Simulation summary

| Compound | Space group | Case | Theory | Remark | Result | observed |
|---|---|---|---|---|---|---|
| InAl3B2As6 | P3m1 | - | PET-OMat-S (machine-learned potential) | - | lowest zone-center optical phonon frequency (negative if imaginary) 38.18 cm^-1 | - |
| HgMoO4 | C2/c | +2.4% uniaxial strain along [100], other dimensions held | r2SCAN0 | - | theoretical electronic band gap 4.47 eV | - |
| ordered AgIn₀.₇₅Ga₀.₂₅O₂ | P-3m1, No. 164 | - | PBEsol | - | heat of formation -1.10 eV/atom | - |
| Ag₂Te₃Mo₃O₁₆ | C2, No. 5 | - | r2SCAN | - | a 10.34 Å; lattice constant b 11.29 Å; unit-cell parameter c 7.427 Å; volumetric mass density 5.539 g/cm³; average nearest-neighbor distance 1.870 Å; cell angle beta (conventional cell) 127.8 ° | b = 11.296 Å (293 K, X-ray diffraction, on the paper's own axes) |
| WTa₂Pt | P4/mmm, No. 123 | - | PET-OMAD-S (machine-learned potential) | - | lowest zone-center optical phonon frequency (negative if imaginary) 74.62 cm^-1 | - |
| AlGaSe₅ | I-4, No. 82 | at 1.5 gigapascals | LDA | - | average volume per atom 22.4 Å3/atom | - |
| ordered In₀.₅Ga₀.₅Sb | P-4m2, No. 115 | under +3.6% shear between [110] and [001] | SOGGA | - | lowest zone-center optical phonon frequency (negative if imaginary) 31.97 cm^-1 | - |
| AsSeBr | R3m, No. 160 | - | r2SCAN+D3(BJ) | - | effective mass of electrons 0.38 mₑ | - |
| Na₂Ag₃F₄Br | Cm, No. 8 | - | PBEsol | - | effective mass of electrons 0.44 mₑ | - |
| Ta₃InC | Cmcm, No. 63 | - | HSE06 | - | theoretical electronic band gap 0.00 eV | - |
| TaCuGe2 | P4/mmm | - | r2SCAN | - | average volume per atom 15.2 Å3/atom | - |
| W3Te4 | P63/m | on the lattice of Nb3Te4 | r2SCAN | - | average nearest-neighbor distance 2.756 Å; average distance from the W site to its 8 nearest neighbors 2.858 Å | - |
| Ag₃CuAu₂Sn₂ | Amm2, No. 38 | cell parameters taken from Ag₃CuNi₂Sn₂ | PBEsol | - | mean density of states in a window of roughly ±0.2 eV centred on E_F 0.245 states/eV per atom | - |
| Pd₂B | I4/mcm, No. 140 | - | PBEsol | - | mean density of states in a window of roughly ±0.4 eV centred on E_F 0.386 states/eV per atom; highest zone-center phonon frequency of the computed cell 298.8 cm^-1 | - |
| calcium selenate (CaSeO₄) | Pmn2₁, No. 31 | - | PBEsol | - | orientationally averaged effective hole mass (harmonic average) 2.692 mₑ; Voigt–Reuss–Hill shear modulus 20.71 GPa; Young's modulus E in the Hill approximation 51.84 GPa; ν_VRH 0.252; longitudinal sound velocity v_l (polycrystalline) 4.195 km/s | - |
| Cs₃TeO₄H | P-43m, No. 215 | - | PBEsol | - | orientationally averaged effective hole mass (harmonic average) 0.669 mₑ; Voigt–Reuss–Hill shear modulus 9.54 GPa; Young's modulus E in the Hill approximation 24.58 GPa; elastic stiffness c11 30.14 GPa; elastic stiffness c12 13.95 GPa | - |
| zirconium sulfocarbide (Zr₂CS) | R3m, No. 160 | - | r2SCAN | - | average volume per atom 15.5 Å3/atom | Zr2CS (P63/mmc): volume 15.12 Å³/atom (diffraction) |
| Sc2GaN3 | Immm | +2.4% biaxial strain in the (001) plane | r2SCAN | - | theoretical direct band gap 2.223 eV | - |
| carborundum (SiC) | P-6m2, No. 187 | at 4 gigapascals | r2SCAN0 | - | theoretical direct band gap 3.496 eV | SiC (3C, F-43m) at ambient pressure: smallest direct gap 6.0 eV (298 K) |
| Sc₃NiCu₂ | Cmmm, No. 65 | biaxial ε_∥ = -1.5%, (001) plane | PBEsol | - | lowest zone-center optical phonon frequency (negative if imaginary) 52.96 cm^-1 | - |
| Y₂Fe₂CSi₂ | C2/m, No. 12 | - | r2SCAN | - | a 10.53 Å; lattice constant b 3.913 Å; unit-cell parameter c 6.734 Å; volumetric mass density 5.546 g/cm³; average nearest-neighbor distance 2.140 Å; cell angle beta (conventional cell) 129.5 ° | - |
| K₂MgZnSTe₂ | Cm, No. 8 | - | PET-OMat-S (machine-learned potential) | - | incompressibility 21 GPa | - |
| TlNaCdSnS₄ | I-4, No. 82 | - | PBEsol | - | orientationally averaged effective hole mass (harmonic average) 1.406 mₑ; Voigt–Reuss–Hill shear modulus 8.34 GPa; Young's modulus E in the Hill approximation 22.81 GPa; elastic stiffness c11 68.04 GPa; elastic stiffness c12 32.66 GPa | - |
| Sn3Si | P-4m2 | - | PBEsol | - | highest zone-center phonon frequency of the computed cell 314.0 cm^-1; mixing enthalpy (reference states: Si and Sn, both in space group Fd-3m) 103.0 meV atom⁻¹ | - |
| spinel nickel orthogermanate | - | at 4 gigapascals | PET-OMat-S (machine-learned potential) | - | average volume per atom 10.0 Å3/atom | - |
| AgCuAl2 | Cm | - | HSE06 | doubtful: it includes the strain energy of another functional's geometry | heat of formation -0.03 eV/atom | - |
| Cs2K2ZnP2 | R-3m | -0.75% biaxial strain in the (11-20) plane | r2SCAN | - | theoretical electronic band gap 1.33 eV | - |
| Mg2C | Fm-3m | +1.5% biaxial strain in the (110) plane | r2SCAN | - | volumetric mass density 2.466 g/cm³; average nearest-neighbor distance 2.349 Å; distance from magnesium to the closest atom in its first coordination shell 2.349 Å; distance from Mg to its farthest first-shell neighbor 2.385 Å; ε_⊥ (normal to the (110) plane) -0.596 % | unstrained Mg2C (cubic, Fm-3m): density 2.503 g/cm³ |
| CdHg₂Se₃ | P3m1, No. 156 | - | HSE06 | - | theoretical direct band gap 0.274 eV | - |
| B8 baria | - | uniaxial strain ∥ [1-100]: +2.4% | SG4 | - | ε_s 29.3 | unstrained BaO (rocksalt, Fm-3m): static permittivity 34 |
| Mg₂RhAl₂In | C2/m, No. 12 | - | rev-vdW-DF2 | doubtful: the cell and its end members may not have kept one structure | ΔH_mix relative to Mg₂RhAl₃ (R-3m) and Mg₂RhIn₃ (R-3m) 23.20 meV atom⁻¹ | - |
| CaRuO4 | I41/a | +0.5% biaxial strain in the (001) plane | r2SCAN+rVV10 | - | largest on-site spin moment 0.904 μB; energy relative to the unstrained structure 0.364 meV atom⁻¹; mean in-plane stress σ_∥ (positive = tensile) 0.918 GPa | - |